{"compound": "LiInGa2", "space_group": "P4/mmm", "system": "spin-orbit: if heavy", "method": "anisotropic Eliashberg theory in r2SCAN", "r2SCAN superconducting critical temperature from the anisotropic Eliashberg equations with any spin–orbit coupling (SOC) correction applied [K]": 5.1}
{"compound": "Sm6BeI12", "space_group": "R-3", "method": "r2SCAN", "E_form [eV atom⁻¹]": -1.41}
{"compound": "trifluorosulfonium tetrafluoroborate", "space_group": "I23", "method": "HSE06+D3", "mean atomic volume [Å3/atom]": 26.6, "experiment": "(SF3)(BF4) (Pnma): volume = 13.77 Å³/atom (diffraction)"}
{"compound": "PtSnO₄", "space_group": "P2/m", "method": "r2SCAN", "ε_elec from r2SCAN": 6.54}
{"compound": "Zn₆Se₇", "space_group": "C2/c", "system": "temperature: 300", "method": "Boltzmann equation in PET-MAD, on a structure that the potential relaxed and DFT didn't", "directionally averaged lattice contribution to the thermal conductivity at 300 K (MLFF + BTE) [W/(m K)]": 7.25, "direction-averaged LTC in the isotopically pure limit at 300 K (MLP-based phonon BTE) [W/(m K)]": 7.52, "mode-averaged relative phonon linewidth ⟨Γ/ω⟩ (MLFF + BTE, 300 K) [%]": 1.15, "relative coherence contribution to the lattice thermal conductivity at 300 K (BTE, machine-learned potential) [%]": 3.35, "Γ_4ph/Γ_total of heat-carrying modes (300 K, BTE, ML potential) [%]": 11.5, "thermal-conductivity-weighted median phonon mean free path at 300 K from the BTE with a machine-learning interatomic potential [nm]": 68.6}
{"compound": "SnGeTeSe", "space_group": "P21/m", "system": "temperature: 900, bands: hse06, doping: 19", "method": "r2SCAN's bands fitted to HSE06's (with spin-orbit coupling)", "signed HSE06+SOC energy gap of the underlying bands (negative = overlap) [eV]": 0.54}
{"compound": "ScTc₂", "space_group": "I4/mmm", "method": "r2SCAN", "λep⟨(ħω)²⟩ with the r²SCAN functional [meV²]": 131, "α²F-weighted log-average phonon energy from r2SCAN [meV]": 22.4}
{"compound": "PbSn₃Se₄", "space_group": "Pm", "system": "temperature: 900, bands: hse06, carriers: electrons, doping: 19", "method": "phonons at Γ and the response to a field (r2SCAN+rVV10)", "static dielectric constant εs (AMSET input)": 34.0, "effective polar optical phonon energy ħω_po [meV]": 20}
{"compound": "Ti6Be2BC6", "space_group": "R-3m", "system": "no spin", "method": "r2SCAN", "mean atomic volume [Å3/atom]": 9.7}
{"compound": "MnTiGeO₅", "space_group": "Pnnm", "method": "r2SCAN+U", "frequency of the softest optical mode at the Brillouin-zone center [cm-1]": -80}
{"compound": "Ag3AsS4", "space_group": "I-42m", "method": "HSE06", "mean atomic volume [Å3/atom]": 23.1, "experiment": "Ag3AsS4 (Pmn21): volume = 22.33 Å³/atom (diffraction)"}
{"compound": "BiIn₂Se₄", "space_group": "Imma", "method": "r2SCAN+rVV10", "computed electronic band gap [eV]": 0.00}
{"compound": "CaErSe₂", "space_group": "P4/mmm", "method": "r2SCAN", "ρ [g/cm^3]": 6.31, "electronic density of states at the Fermi level N(EF) [per eV per atom]": 0.286}
{"compound": "ZrAsTe", "space_group": "C2/m", "method": "r2SCAN", "computed electronic band gap [eV]": 0.00}
{"compound": "Be3As2", "space_group": "P42/nmc", "method": "HSE06", "computed min. direct gap [eV]": 1.20}
{"compound": "Sc₅O₆", "space_group": "C2/m", "method": "r2SCAN with the coupling to phonons", "r2SCAN Sommerfeld coefficient [mJ/(mol K²)]": 14.78}